Computed values

PBEsol run on ScPb2BiO6 in #123 finished: heat of formation = -1.60 eV per atom
PBEsol run on CoAg in #25, on the lattice of CoCu finished: magnetization M = 0.70 μ_B/atom
LDA run on ordered CdSe0.5Te0.5 in #166, on the lattice of Sn2SeTe finished: density of states within about 0.2 eV of the Fermi energy = 0.414 states/eV per atom, Fermi-surface average of vF = 3.881 10⁵ m/s
PBEsol run on HfW2MoN4 in #187, +0.5% uniaxial strain along [0001] finished: cell volume per atom = 10.3 A^3/atom
PBE run on WSO6 in #90 (remark: doubtful: it includes the strain energy of another functional's geometry) finished: heat of formation = -1.12 eV per atom
Tersoff (force field) run on ordered Si0.5Ge0.5 in #6, -3% uniaxial strain along [001], other dimensions held (remark: without LO-TO splitting) finished: highest optical phonon frequency at Γ = 524 cm⁻¹ [expt.: Si0.5Ge0.5 (diamond-type random alloy, Fd-3m): highest zone-centre phonon 490 cm⁻¹ (film, 300 K, Raman scattering)]
PET-OMAD-S (machine-learned potential) run on Pt8Bi2Te in #123, at 3 GPa finished: cell volume per atom = 17.8 A^3/atom
PBE run on LiNi6Sn4 in #166 finished: magnetization M = 0.00 μ_B/atom
PBE+D3(BJ) run on TaMoAs2Cl2 in #8 finished: density of states within about 0.2 eV of the Fermi energy = 0.490 states/eV per atom
HSE06+D3(BJ)-ATM run on NbVO5 in #8, -1.2% biaxial strain in the (001) plane finished: computed smallest valence-to-conduction band gap at the same k-point = 3.665 eV
PBEsol run on WSeO6 in #99, on the lattice of WMoO6 finished: computed bandgap = 0.00 eV
PBEsol run on Ti3CN2 in #12 finished: heat of formation = -1.64 eV per atom
PBE run on Fe4Co3Pt in #123, +2% biaxial strain in the (100) plane finished: density of states within about 0.2 eV of the Fermi energy = 0.993 states/eV per atom, spin polarization P close to the Fermi level = -69.32 %, largest local spin magnetic moment μ_spin = 2.838 μB, energy difference ΔE with respect to the unstrained lattice = 4.056 meV/atom, direction-averaged in-plane stress σip (positive for tension) = 2.903 GPa
GW (G0W0@PBEsol) run on InGaN2 in P3m1 finished: computed bandgap = 0.74 eV [expt.: In0.5Ga0.5N (alloy, wurtzite, P63mc): band gap 1.75 eV (film, 295 K, optical absorption)]
r2SCAN run on Sn in #220 finished: density of states within about 0.2 eV of the Fermi energy = 0.562 states/eV per atom
PBE+D3(BJ) run on NbWMo2S8 in #25, -2% biaxial strain in the (010) plane finished: cell volume per atom = 17.0 A^3/atom
SevenNet-l3i5+D3(BJ) (machine-learned potential) run on ordered Mg0.75Zn0.25O in #65 finished: heat of formation = -2.47 eV per atom
PBE run on Ta2NbCo9 in P4/mmm, -1.5% uniaxial strain along [110] finished: mean lateral strain ε_lat = 0.378 %
PBE+D3(BJ) run on Hf2TiSe4Te2 in #156 finished: computed bandgap = 0.00 eV
PBEsol run on ScBi2GaO6 in #146, -0.5% uniaxial strain along [0001] finished: mean lateral strain ε_lat = 0.084 %
HSE06 run on ScYN2 in P4/mmm finished: computed bandgap = 0.95 eV
HSE06 run on Hf2SnS5Se, nanosheet finished: ionization energy = 6.88 eV
PBE run on Ga2Al2GeO8 in Cm, -0.8% biaxial strain in the (001) plane finished: cell volume per atom = 10.7 A^3/atom
GW (G0W0@PBE) run on LaYO3 in #156 finished: computed bandgap = 5.64 eV
PBE run on zinc-blende AlP in F-43m, +0.8% biaxial strain in the (111) plane finished: CBM effective mass = 0.34 m0
PBE run on TaNbN2 in P3m1 finished: computed bandgap = 0.00 eV
SevenNet-0 (machine-learned potential) run on Y6ScInN8 in #12, +3% uniaxial strain along [100] finished: energy difference ΔE with respect to the unstrained lattice = 9.420 meV/atom, stress along the uniaxial loading direction (positive for tension) = 7.222 GPa
PBEsol run on MgCd2ZnS4 in #156 finished: Debye temperature (elastic) = 260.0 K
PBEsol run on RuWO5 in #107, at 6 GPa finished: cell parameter a = 5.185 Å, c-axis lattice parameter = 8.274 Å, ρ = 5.447 g/cc, avg. NN distance rNN = 1.824 Å, min. W–1NN distance = 1.766 Å, longest W–X distance (X = first-shell neighbor) = 1.849 Å
TPSS run on gamma-TiH in #131, +2.4% biaxial strain in the (001) plane, other dimensions held finished: density of states within about 0.2 eV of the Fermi energy = 0.567 states/eV per atom, Fermi-surface average of vF = 2.556 10⁵ m/s
PBE+U run on FeI3O9 in P63 finished: heat of formation = -0.98 eV per atom
PBE+D3 run on GeC in #166, at 4.5 GPa finished: cell volume per atom = 14.3 A^3/atom